YSH [P6_3/mmc, #194], keeping the CeSH lattice
functional: HSE06
calculated smallest direct gap: 2.732 eV

KNa4Br5 [R-3m]
functional: HSE06
calculated smallest direct gap: 5.307 eV

RbLi2VO4 [I-42m, #121]
functional: MS2
calculated smallest direct gap: 3.999 eV

ordered K1.5Rb0.5GeAs2 [Cm, #8], +2% axial strain along [100] at fixed cross-section
functional: HSE06
calculated smallest direct gap: 1.812 eV

ordered BeCd0.5Zn1.5Te3 [P3m1, #156], shear strain of +4.5% between the [1-100] and [11-20] directions
functional: LDA
calculated smallest direct gap: 1.220 eV

Cd5ZnSSe5 [R3, #146], biaxially strained by -1% in the (0001) plane
functional: HSE06
calculated smallest direct gap: 1.749 eV
energy relative to the unstrained cell: 1.608 meV/atom
mean in-plane stress, positive in tension: -0.949 GPa

2H-MoTe2 [P6_3/mmc, #194], uniaxial strain ∥ [11-20]: +2%
functional: HSE06
calculated smallest direct gap: 1.337 eV
experiment: MoTe2 (P63/mmc): smallest direct gap 1.06 eV (roughly, as the A exciton's energy, at an unstated temperature, by spectroscopic ellipsometry, on exfoliated multilayer flakes)

Cd4MgS3Te2 [R3m]
functional: HISS+SOC
calculated smallest direct gap: 0.851 eV
hole mass (harmonic mean over directions): 0.277 m_e

CaZn4Se5 [I-4m2, #119]
functional: r2SCAN
calculated smallest direct gap: 1.917 eV

In3P2Sb [P3m1, #156], keeping the In3P2As lattice
functional: B3PW91
calculated smallest direct gap: 0.532 eV

Ga3NP2 [Imm2], on the lattice of Al3NP2
functional: r2SCAN
calculated smallest direct gap: 0.762 eV

MgAl2SnO6 [R3, #146]
functional: PBEsol
calculated smallest direct gap: 3.349 eV